Simulation summary

Cu2CdSnTe4 [#121] (+2.25% uniaxial strain along [100]) was studied in GAM (remark: without LO-TO splitting), where its maximum zone-center phonon frequency (no LO-TO splitting) equals 164 cm⁻¹. When unstrained Cu2CdSnTe4 (I-42m) is measured, the highest zone-centre phonon is 196 cm⁻¹ (powder, Raman).